Computed values

Within r2SCAN, the (010) surface of InSc2BN4 [Cm] (3.4 Å film) (remark: doubtful: the cells may differ in a second way, such as a distortion that only some of them made, so their differences needn't come from the stated change) is found to have an ionization energy of 5.15 eV. The (110) surface of TiTaSi4 (titanium tantalum silicide) [F222] (6.2 Å film) was studied in LDA, where its density of states within about 0.2 eV of the Fermi level equals 0.620 states/eV per atom. A neutral Si_Co center (site 1 of 2) in CaZrCo4Si4 (calcium zirconium cobalt silicide) [C2/m] (30-atom cell, from the pure elements) was studied in PBEsol, where its formation energy equals 1.18 eV. Within PBE, Fe3Co2Ni [P4/mmm] is found to have a bulk modulus of 181 GPa. Within vdW-DF-C09, AlInN2 (aluminum indium nitride) [P-4m2] is found to have a bulk modulus of 157 GPa. Within LDA, alpha-Si3N4 [P31c] is found to have a computed widest gap near the Fermi level of 4.580 eV and a computed gap between filled and empty levels of 4.580 eV. As measured, it has an optical gap of 5.6 eV (powder, diffuse reflectance edge). Mg2Pt3O8 [R-3m] was studied in SevenNet-l3i5 (machine-learned potential), where its formation energy equals -1.16 eV/atom. A neutral Be_Ni center in Be4NiSi (beryllium nickel silicide) [F-43m] (24-atom cell, from the pure elements) was studied in MS2 (remark: doubtful: it includes the strain energy of another functional's geometry), where its formation energy equals 2.10 eV. Within PBEsol+D3, Bi4O4TeSe [Cmmm] (remark: doubtful: it includes the strain energy of another functional's geometry) is found to have a formation energy of -1.00 eV/atom. Within PBE0, GaAlO3 (gallium aluminum oxide) [R3c] is found to have a computed widest gap near the Fermi level of 6.510 eV and a computed gap between filled and empty levels of 6.510 eV. As measured, GaAlO3 (alloy, R-3c) has a band gap of 6.45 eV (film, XPS energy-loss onset). The (11-20) surface of alpha-AgGaO2 (6.0 Å film) was studied in HSE06@PBE, where its electron affinity equals 4.29 eV. A 2D form of Si6As5P was studied in HSE06 (remark: doubtful: it includes the strain energy of another functional's geometry), where its energy of mixing from SiP and SiAs as such sheets equals 2.942 meV/atom. A 2D form of In2AlGaSe4 (indium aluminum gallium selenide) was studied in HSE06, where its electron affinity equals 3.51 eV. Within PET-OMat-S (machine-learned potential), WReO6 (tungsten rhenium oxide) [P4/mmm] is found to have a volume of 14.0 Å³/atom. Within SevenNet-l3i5 (machine-learned potential), Mo3Co2Si3 [Cmcm] is found to have a shear modulus (Hill average) of 62.09 GPa, a Young's modulus (Hill average) of 170.2 GPa and a highest zone-centre vibration of the computed cell of 501.2 cm⁻¹. Within PBE+D3(BJ), a Bi_Sn center (site 3 of 3) in TiSn3S7Se [P3m1] (1 in 9) is found to have a computed gap between filled and empty levels of 0.000 eV.